PBEsol run on NiLaSi2 (space group R-3m) finished: electrical resistivity at 300 K = 17.9 μΩ·cm
r2SCAN run on Cu2Sb (space group Fm-3m) finished: atomic volume = 18.2 Å3/atom; vs observed: Cu2Sb (P4/nmm): volume 16.28 Å³/atom (diffraction)